First-principles data

Task: estimate the PBEsol result for GaAlNAs (P3m1) (+2% biaxial strain in the (0001) plane).
Answer: DOS within ~0.4 eV of EF 0.099 states/eV per atom

Task: estimate the PBE+U result for Fe9Mg3O16 (C222).
Answer: unit-cell parameter a 8.517 Å, cell parameter along the b axis 8.567 Å and c-axis lattice parameter 8.571 Å

Q: What does r2SCAN give for ZnSnSSe (Amm2) (at 6 GPa)?
A: The DOS within ~0.2 eV of EF is 0.225 states/eV per atom and the average band velocity magnitude at EF is 5.375 10⁵ m/s.

Q: What does PBE give for CGa4 (R-3m)?
A: The volume per atom is 16.3 A^3/atom.

Task: estimate the PBEsol result for ordered Ge0.75Si0.25 (P-4m2).
Answer: calculated band gap 0.22 eV

Task: estimate the HSE06 result for LaBiAl2O6 (R32) (+3.38% shear strain between [1-100] and [0001]) (remark: doubtful: the cells may differ in a second way, such as a distortion that only some of them made, so their differences needn't come from the stated change).
Answer: calculated band gap 4.00 eV

Q: What does PET-MAD-S 1.6 (machine-learned potential) give for ordered Sn0.5Ge0.5Si2N4 (R3m)?
A: The isotropic shear modulus μ (Hill approximation) is 209.2 GPa, the Young's modulus (Voigt–Reuss–Hill average) is 494.9 GPa, the C11 is 564.1 GPa, the C12 is 125.0 GPa, the C13 is 88.82 GPa and the C33 is 609.1 GPa.

Task: estimate the PBEsol result for Al2BaHfO6 (P4/mmm).
Answer: volume per atom 10.4 A^3/atom

Task: estimate the PBE result for bismuth scandate (R3c) (-0.5% equibiaxial strain in (0001)).
Answer: volume per atom 14.0 A^3/atom
Measurements on unstrained BiScO3 (C2) find a volume of 13.73 Å³/atom (diffraction).

Task: estimate the PBEsol result for KLuHf2Se6 (Amm2).
Answer: calculated density 6.228 g/cc, mean nearest-neighbour distance 2.685 Å, unit-cell parameter a 10.24 Å, cell parameter along the b axis 7.247 Å, c-axis lattice parameter 7.508 Å and ⟨dNN⟩ (Lu site, 5-fold coordination) 2.820 Å

Q: What does PBE give for an atomically thin sheet of HfSSe (under an in-plane biaxial strain of +0.75%)?
A: The electron affinity is 4.93 eV.

Q: What does PBE give for ordered YSc1.5In0.5N3 (C2/m)?
A: The lowest optical phonon frequency at Γ (imaginary shown as negative) is 113.5 cm⁻¹ and the mean electronic dielectric constant ε∞ is 9.767.